{"formula": "cubic HfPtSi", "sg": "F-43m, #216", "xc": "SCAN", "average volume per atom [Å³/atom]": 18.1, "observed": "HfPtSi (Pnma): volume = 15.91 Å³/atom (diffraction)"}
{"formula": "hexagonal YPd2Al", "sg": "P63/mmc, #194", "case": "at 6 GPa", "xc": "HSE", "wavenumber of the lowest-lying optical phonon at the Brillouin zone centre (negative if imaginary) [cm-1]": 80.19}
{"formula": "NbZr2C", "sg": "Cmcm", "xc": "r²SCAN", "remark": "without LO-TO splitting", "top zone-centre optical mode [cm-1]": 492}
{"formula": "monoclinic ZrPt2S2Se4", "sg": "C2/m, #12", "xc": "BEEF-vdW", "harmonic mean of the directional hole effective masses [m_0]": 0.533}
{"formula": "rhombohedral RhMg", "sg": "R-3m, #166", "xc": "WC", "N(E) within ~0.4 eV of E_F [states/eV per atom]": 0.782}
{"formula": "tetragonal Ta3Au2", "sg": "I4/mmm, #139", "xc": "r²SCAN", "average volume per atom [Å³/atom]": 17.6}
{"formula": "HfVB4", "sg": "Pmmm", "case": "1 + 1 superlattice", "xc": "v2-sregTM", "N(E) within ~0.4 eV of E_F [states/eV per atom]": 0.392}
{"formula": "tetragonal ZrAgAl2", "sg": "P4/mmm, #123", "case": "on the lattice of ZrCuAl2", "xc": "r²SCAN", "electron-phonon resistivity at 300 K [μΩ-cm]": 10.9}
{"formula": "trigonal Mn3Al2Sn", "sg": "P-3m1, #164", "xc": "MACE-MPA-0 (machine-learned potential)", "formation energy per atom [eV per atom]": -0.07}
{"formula": "L21 Co2FeAl", "case": "-1% biaxial strain in the (001) plane", "xc": "HSE", "remark": "without LO-TO splitting", "top zone-centre optical mode [cm-1]": 358}
{"formula": "tetragonal Ru2Pd4NiPtGe4", "sg": "I-42m, #121", "xc": "DFT-LDA", "remark": "doubtful: it includes the strain energy of another functional's geometry", "formation energy per atom [eV per atom]": -0.28}
{"formula": "orthorhombic ZnAlInO4", "sg": "Imma, #74", "xc": "r²SCAN", "density [g/cm3]": 5.816, "average nearest-neighbour interatomic distance [angstrom]": 1.970, "lattice constant a [angstrom]": 5.903, "cell length b [angstrom]": 6.120, "length of lattice vector c [angstrom]": 8.571, "average distance between Al and its 6 nearest neighbours [angstrom]": 1.956}
{"formula": "Y3PTe2", "sg": "P-3m1", "xc": "PBEsol+SOC", "calculated VBM–CBM gap [eV]": 0.00}
{"formula": "orthorhombic MgY2O4", "sg": "Cmcm, #63", "xc": "HSE06+BSE", "binding energy E_b of the lowest-energy direct exciton [eV]": 0.543, "n_BSE(589 nm)": 2.074}
{"formula": "tetragonal Pd4CuIn3", "sg": "P4/mmm, #123", "xc": "WC", "remark": "doubtful: it includes the strain energy of another functional's geometry", "formation energy per atom [eV per atom]": -0.44}
{"formula": "tetragonal CuGa3P2Se2", "sg": "P-4m2, #115", "xc": "LAK", "remark": "doubtful: it includes the strain energy of another functional's geometry", "formation energy per atom [eV per atom]": -0.58}
{"formula": "monoclinic Na2CaCl4", "sg": "C2/m, #12", "xc": "GGA-PBEsol", "Debye temperature Θ_D from the average sound velocity [K]": 218.4}
{"formula": "KGa2F7", "sg": "Cmmm", "xc": "GGA-PBEsol", "average volume per atom [Å³/atom]": 12.3}
{"formula": "tetragonal VCo3Ga4", "sg": "P4/mmm, #123", "xc": "r²SCAN", "formation energy per atom [eV per atom]": -0.18}
{"formula": "rhombohedral Si3Te4", "sg": "R-3m, #166", "xc": "vdW-DF3-opt1", "average volume per atom [Å³/atom]": 25.5}
{"formula": "cubic Fr2MoAgI6", "sg": "Fm-3m, #225", "xc": "optB88-vdW", "average volume per atom [Å³/atom]": 40.0}
{"formula": "TaW5", "sg": "Cmmm", "xc": "GGA-PBEsol", "N(E) within ~0.2 eV of E_F [states/eV per atom]": 0.378, "Hill-averaged shear modulus G_H [GPa]": 141.3, "modulus of elasticity (Hill average) [GPa]": 367.0, "Poisson's ratio (Voigt–Reuss–Hill average)": 0.299, "speed of sound (longitudinal, polycrystalline) [km s⁻¹]": 5.079, "v_t (polycrystal) [km s⁻¹]": 2.720}
{"formula": "Sr2ThAg2S5", "sg": "C2/m", "xc": "r2SCAN+D4", "formation energy per atom [eV per atom]": -1.76}
{"formula": "tetragonal AgInSnTe4", "sg": "I-4, #82", "xc": "MACE-MPA-0+D3(BJ) (machine-learned potential)", "second-order elastic constant C44 [GPa]": 17.53, "Poisson's ratio (Voigt–Reuss–Hill average)": 0.326, "speed of sound (longitudinal, polycrystalline) [km s⁻¹]": 2.712, "v_t (polycrystal) [km s⁻¹]": 1.379, "Debye temperature Θ_D from the average sound velocity [K]": 142.8}